DFT results

KAuI2 in C2/m, in the TlAuI2 lattice
functional: B1WC
remark: without LO-TO splitting
highest Γ-point phonon frequency: 213 cm⁻¹

TaPd2Al in Cmmm
functional: hybrid DFT (HSE06)
V/N: 15.0 A^3/atom

NbAs in I41md, biaxially strained by +1% in the (110) plane
functional: DFT (LDA)
V/N: 17.1 A^3/atom
measured: unstrained NbAs (I41md): volume 17.39 Å³/atom (diffraction)

Fe2Zn3 in P-3m1
functional: LDA (VWN)
density of states within about 0.2 eV of the Fermi energy: 0.794 states/eV per atom
electron spin polarization in an energy window around EF: -42.04 %
largest atomic spin magnetic moment: 2.036 Bohr magnetons

Nb2IrPt5 in I4/mmm, -2% uniaxial strain parallel to [100]
functional: hybrid DFT (HSE06)
V/N: 15.2 A^3/atom

MoPt2Zn in P4/mmm
functional: DFT (PBEsol)
calculated VBM–CBM gap: 0.00 eV

CaMgGe in F-43m
functional: PBEsol+D3(BJ)
calculated VBM–CBM gap: 0.67 eV

Y2AlGaO6 in P21/c
functional: DFT (r2SCAN)
V/N: 10.6 A^3/atom

Zr2TiTe6 in C2/m
functional: DFT (LDA)
density of states within about 0.2 eV of the Fermi energy: 0.376 states/eV per atom

NaInO2 in P63/mmc, in the NaYO2 lattice
functional: WC
calculated Eg (direct): 1.529 eV
measured: unstrained NaInO2 (rhombohedral delafossite, R-3m): band gap 3.9 eV (powder, diffuse reflectance spectroscopy)

ZrGe2O6 in P-31m
functional: OFR2
hole eff. mass (directional harmonic avg.): 1.921 m₀

ZrV2C2 in Immm, in the TiV2C2 lattice
functional: DFT (r2SCAN)
remark: without LO-TO splitting
highest Γ-point phonon frequency: 744 cm⁻¹

Au2ZnSiS4 in Pmn21
functional: r2SCAN+SOC
calculated Eg (direct): 1.868 eV

BaCuSn in P-6m2
functional: DFT (PBEsol)
bulk resistivity at room temperature: 40.4 μΩ·cm

Ti2NbSi2 in P4/mbm
functional: SevenNet-l3i5 (machine-learned potential)
B0: 160 GPa

Ba3Ti2O7 in Fmm2, -1.5% uniaxial strain parallel to [010]
functional: hybrid DFT (HSE06)
calculated Eg (direct): 4.130 eV